[PBEsol] Al2Au [Fm-3m], on the lattice of Al2Cu: single-crystal elastic constant C44 = 55.85 GPa, ν_VRH = 0.399, aggregate compressional wave velocity VP = 5.521 km/s, transverse sound velocity vt of the polycrystalline aggregate = 2.259 km/s, Debye temperature from elastic constants = 304.2 K; vs measured: unstrained Al2Au (Fm-3m): Debye temperature 192 K (from 197Au recoil-free fraction, Mössbauer recoil-free fraction)
[B3LYP] TiO2-II [Pbcn], at 6 gigapascals: calculated electronic band gap = 4.56 eV; vs measured: TiO2 (Pbcn): optical gap 3.18 eV (nanostructure, roughly, taken as an indirect gap, at an unstated temperature, by EELS and diffuse reflectance, on a nanocrystalline powder)
[PBEsol] tungsten molybdenum oxide WMoO5 [I4mm]: E_f = -1.92 eV atom⁻¹
[PBE] GaCuPCl [I212121], -1.5% isotropic strain within the (001) plane: average electron effective mass = 0.17 m0
[LDA] AlInMnNi intermetallic [P4/mmm], +2% isotropic strain within the (001) plane: total magnetic moment per atom = 0.55 μB per atom
[WC] SnGe3HfSiAs8 [Pm] (remark: doubtful: it includes the strain energy of another functional's geometry): E_f = 0.13 eV atom⁻¹
[GFN1-xTB (tight binding)] WSSe, sheet, +1.6% in-plane biaxial strain (remark: without LO-TO splitting): highest phonon wavenumber at q = 0 (without LO–TO splitting) = 414 cm^-1
[LDA] MoTiS2Se2 [P3m1], +4.5% isotropic strain within the (0001) plane (remark: doubtful): DOS near EF (about ±0.2 eV) = 0.300 states/eV per atom